Computed values

PdTeI (P4_2/mmc, tetragonal) was studied in r2SCAN+rVV10, where its volume equals 29.3 Å³/atom. Within r2SCAN+rVV10, As2TeSe2 (R3m, rhombohedral) is found to have a volume of 24.7 Å³/atom. In the lab, VO2 (P21/c) shows a volume of 9.79 Å³/atom (diffraction). monoclinic vanadium dioxide (P2_1/c, monoclinic) was studied in DFT (r2SCAN), where its volume equals 9.7 Å³/atom. Measurements on HfSn (P213) find a volume of 21.88 Å³/atom (diffraction). Within DFT-PBEsol, HfSn (P2_13, cubic) is found to have a volume of 21.9 Å³/atom. Cu2HgSiTe2Se2 (C2, monoclinic) was studied in DFT (r2SCAN), where its volume equals 25.2 Å³/atom. Within DFT (r2SCAN), Ce3VO6 (R-3) is found to have a volume of 15.0 Å³/atom. SrW2O6 (C2/m, monoclinic) was studied in r2SCANh, where its volume equals 13.9 Å³/atom. Within DFT (r2SCAN), Mg2ZrSn (P4/nmm) is found to have a volume of 23.0 Å³/atom. Within DFT (r2SCAN), Zr6OsSb2 (P-62m, hexagonal) is found to have a volume of 21.9 Å³/atom. PaSc3Pd12 (Im-3m, cubic) was studied in DFT (r2SCAN), where its volume equals 16.1 Å³/atom. ScAl2Ge2 (P-3m1, trigonal) was studied in DFT (r2SCAN), where its volume equals 19.2 Å³/atom. Experimentally, MgTe (P63mc) has a volume of 32.42 Å³/atom (diffraction). wurtzite magnesium telluride was studied in HSEsol, where its volume equals 33.1 Å³/atom.